L12-ordered Pt3Co, -0.5% uniaxial strain along [001] by r2SCAN → magnetic moment 0.76 μB/atom [experiment: unstrained Co0.25Pt0.75 (Pm-3m): saturation moment per atom = 0.61 μB]